Fr2EuAgF6 (Fm-3m) by r²SCAN -> largest sphere-integrated spin magnetisation 5.94 μ_B
CdBeSe₂ (Pna2₁) by r2SCAN shifted to the HSE06 gap -> refractive index n along [100] at λ = 589 nm 2.53, refractive index n_b at 589 nm 2.61, RI at 589 nm (along c) 2.60
KNiCl3 (P63/mmc) by r2SCAN+U -> largest sphere-integrated spin magnetisation 1.67 μ_B, energy of the lowest competing magnetic order relative to the lowest altermagnetic order -1.6 meV per magnetic atom
RbMnPuS₃ (Cmcm) by HSE06 -> theoretical band gap 1.67 eV
HfNbFeSi₂ (C2/m) by r²SCAN -> stiffness matrix element C46 4.0 GPa
SrMo(PO₄)₂ (P1̄) by r2SCAN+U -> mean Bader effective charge Q_B of Sr 1.71 e, mean Bader effective charge Q_B of Mo 2.40 e, mean Bader effective charge Q_B of P 3.86 e, mean Bader effective charge Q_B of O -1.48 e
Mg₃Ir₈B₆ (Fmmm) by r²SCAN -> volume per atom 12.9 Å^3/atom
Zr2Ru6C (Fm-3m) by r²SCAN -> plasma energy 5.26 eV, root mean square (RMS) electron velocity on the Fermi surface 4.64 ×10⁵ m/s, electrical resistivity times electron MFP 8.82 ×10⁻¹⁶ Ω m²
GeO (I4/m) by r2SCAN+rVV10 -> magnitude of the O quadrupole coupling constant 5.94 MHz, highest pure quadrupole resonance frequency of oxygen 1.76 MHz
CsLiThO₃ (Cmcm) by r²SCAN -> c-axis hole mass m_h,c 0.54 m₀, m*_h,a 2.5 m₀
Li₂MnSnS₄ (Pc) by r²SCAN -> AFM–PM transition temperature T_N 16 K, magnetic transition temperature (MFA) 21 K, paramagnetic Curie temperature θ_p -28 K, width of the magnon spectrum 2.4 meV, maximum spin-wave velocity 1.5 km/s, spin-wave velocity along the slowest direction 1.2 km/s
Ca₂Pt₂Ag (Immm) by r²SCAN -> real part of the dielectric function at 633 nm -0.47, imaginary part of the relative permittivity at 633 nm 16
α-GeSe (Pnma) by r2SCAN+rVV10 -> elastic shear modulus 20.3 GPa, Young's modulus of elasticity 49.4 GPa, Poisson ratio 0.22, density 5.32 g/cc, bulk modulus of elasticity 25.7 GPa, A_U 1.7 [lab value: density 5.52 g/cm³ (orthorhombic), bulk modulus 37.9 GPa]
Mn₂PtS₆ (C2/m) by r2SCAN+rVV10 -> electron m* (∥ b) 0.58 m₀, effective mass of electrons at an angle of 5° to the crystallographic a axis 2.2 m₀, m_e* (5° from c*) 10 m₀
La₃Pd₂Cu (P4/mmm) by r²SCAN -> magnitude of the Cu quadrupole coupling constant 8.07 MHz, highest pure quadrupole resonance frequency of copper 4.03 MHz
HgGa2Te2S2 (C2) by r2SCAN+rVV10 -> volume per atom 27.2 Å^3/atom
NiTi₄S₈ (R3̄m) by r²SCAN -> ρ × λ (worst axis) 70.3 ×10⁻¹⁶ Ω m², charge-current spin polarization P_j -43 %
NaCaBiCl6 (P-31c) by r2SCAN+rVV10 shifted to the HSE06 gap -> energy at which direct absorption first reaches 1 per micrometre 5.14 eV, theoretical excess of the optical onset over the energy gap 0.04 eV, energy at which direct absorption first reaches 10 per micrometre 5.19 eV, α at 589 nm (direct transitions only) 0.00 per μm, photovoltaic efficiency limit of a 0.5 μm film from direct optical transitions 0.0 %
SrRu₂Ga₂C (P4/mmm) by r²SCAN -> Sr-4d N(E_F) per eV per Sr atom 0.17, Ru-4d N(E_F) per eV per Ru atom 0.32, Ga-4s N(E_F) per eV per Ga atom 0.036, Ga-4p N(E_F) per eV per Ga atom 0.18, C-2p N(E_F) per eV per C atom 0.078
V3S5 (P1) by r2SCAN shifted to the HSE06 gap -> theoretical excess of the optical onset over the energy gap 0.01 eV, energy at which direct absorption first reaches 10 per micrometre 0.79 eV, α at 589 nm (direct transitions only) 29 per μm, photovoltaic efficiency limit of a 0.5 μm film from direct optical transitions 24.4 %
Ba4Au (Pm-3m) by r²SCAN -> distance between the nearest barium and gold atoms 3.28 Å, minimum Ba–Ba interatomic distance 4.64 Å
RbSbB₂O₆ (Pmn2₁) by r2SCAN shifted to the HSE06 gap -> refractive index extrapolated to infinite wavelength 1.64, high-frequency relative permittivity 2.69, RI at 589 nm 1.66, double refraction at long wavelengths 0.041, birefringence (λ = 589 nm) 0.044, Abbe's number 57
Ba₃Rh(CN)₃ (P6₃/m) by r²SCAN -> bulk modulus divided by modulus of rigidity 2.40, longitudinal wave velocity 4.23 km/s, shear sound velocity 2.19 km/s, average sound velocity 2.45 km/s, Θ_D 262 K, minimum phonon thermal conductivity 0.62 W m⁻¹ K⁻¹
RbCoCrF₆ (C2/m) by HSE06 -> theoretical band gap 3.74 eV